BiI3 in P63/mcm by r²SCAN+rVV10 => ρ 5.54 g/cm^3, energy above the convex hull of competing phases 40 meV per atom, cohesive energy of the solid 2.20 eV atom⁻¹ [experimental value: BiI3 (R-3): cohesive energy = 1.62 eV per atom (heats of formation); BiI3 (hexagonal layered, R-3): density = 5.8 g/cm³]
K₁₂Fe₂₄O₄₁ in Cm by r²SCAN+U => atomic volume 12.7 A^3/atom
NaMgAlO3 in C2/m by r²SCAN => calculated smallest direct band-gap energy Eg,dir 5.71 eV
BaMo₃Te₃ in P6₃/m by r²SCAN+rVV10 => ρ 7.39 g/cm^3, energy above the convex hull of competing phases 52 meV per atom, cohesive energy of the solid 4.69 eV atom⁻¹, density of states at the Fermi energy 0.42 per eV per atom
Cs2UOCl4 in P4/mmm by r²SCAN => atomic volume 35.3 A^3/atom
BaCu₂Te₂ in Pnma by r²SCAN => modulus of rigidity 22 GPa, elastic modulus (E) 59 GPa
ZnMnPN₃ in Cc by r²SCAN+rVV10 => ρ 5.00 g/cm^3, cohesive energy of the solid 4.49 eV atom⁻¹
Be₃VN₃ in P6̄m2 by GGA-PBE => magnetic moment per atom 0.00 Bohr magnetons per atom
sodium manganese dioxide in I4₁/amd by r²SCANh => calculated bandgap 0.65 eV
Mn3NbO6 in P1 by r²SCAN => ρ 5.24 g/cm^3, cohesive energy of the solid 5.64 eV atom⁻¹
Cs₇KPdP in Pm by r²SCAN => E_form -0.17 eV atom⁻¹
Cs₆HgBiF₂ in Fm3̄m by GGA-PBEsol => atomic volume 40.3 A^3/atom
Cd₃AsI₃ in Cmc2₁ by GGA-PBE => calculated bandgap 1.08 eV
ThCl3 in P63/mmc by r²SCAN+rVV10 => ρ 4.32 g/cm^3, energy above the convex hull of competing phases 205 meV per atom, cohesive energy of the solid 4.79 eV atom⁻¹, density of states at the Fermi energy 0.23 per eV per atom
K₃Ni₂O₅ in P1̄ by r²SCAN+U => magnetic moment per atom 0.00 Bohr magnetons per atom
Y₂Cu₂O₅ in Pnn2 by r²SCAN (remark: the magnetic order is undecided) => max. atomic moment 0.64 μ_B, μ0M 0.00 T, ferromagnetic stabilization energy relative to the lowest competing magnetic order 0.0 meV per magnetic atom
LiZrPdTl in F4̄3m by r²SCAN+rVV10 => atomic volume 17.3 A^3/atom
fcc cobalt monohydride by GGA-PBE => atomic volume 6.3 A^3/atom
SnTaSe2 in P63/mmc by r²SCAN+rVV10 => atomic volume 23.2 A^3/atom
NiMn₂Cl₆ in Pnnm by a study of an altermagnet's splitting in HSE06 (with r²SCAN+U+rVV10's k-mesh correction) (remark: from a coarse k-mesh) => average altermagnetic splitting ⟨ΔE⟩ from HSE06 0.084 eV
filled ice Ic (H₂·H₂O) in P4₁2₁2 by G0W0 with the Bethe-Salpeter equation (from r²SCAN) (remark: estimated for the indirect exciton, with the direct one at 9.13 eV) => calculated G0W0+BSE optical gap 8.93 eV
ZrTaRu2 in Fm-3m, no spin by GGA-PBE => E_form -0.47 eV atom⁻¹
Li₃La₃P₄ in R3̄m by HSE => calculated smallest direct band-gap energy Eg,dir 0.82 eV
Na3CoO4 in I-42m by r²SCAN => E_form -1.36 eV atom⁻¹
RbNiCl3 in P63/mmc by GGA-PBE => max. atomic moment 1.46 μ_B, μ0M 0.00 T, ferromagnetic stabilization energy relative to the lowest competing magnetic order -8 meV per magnetic atom [experimental value: ordered moment = 1.6 μB (for Ni, extrapolated to 0 K)]
CsCu4Se3 in P4/mmm by r²SCAN+rVV10 => magnetic moment per atom 0.00 Bohr magnetons per atom
AgCaF₅ in P1̄ by r²SCAN => ρ 3.95 g/cm^3, energy above the convex hull of competing phases 26 meV per atom, cohesive energy of the solid 3.82 eV atom⁻¹
Cr₃IrO₇F in Amm2 by r²SCAN => max. atomic moment 2.08 μ_B, μ0M 0.58 T, magnitude of the spin polarization at the Fermi level 100 %, ferromagnetic stabilization energy relative to the lowest competing magnetic order 28 meV per magnetic atom
AsN3S20Cl4 in Pm by r²SCAN+D4 => atomic volume 27.8 A^3/atom
CsLaTe2I in P-3m1 by r²SCAN+rVV10 => E_form -1.43 eV atom⁻¹
Eu(PF₆)Cl in P6₃/mmc by r²SCAN+rVV10 => atomic volume 14.7 A^3/atom
CsCu₂Cl₃ in Cmcm by HSE => atomic volume 28.2 A^3/atom [experimental value: volume = 26.32 Å³/atom (diffraction)]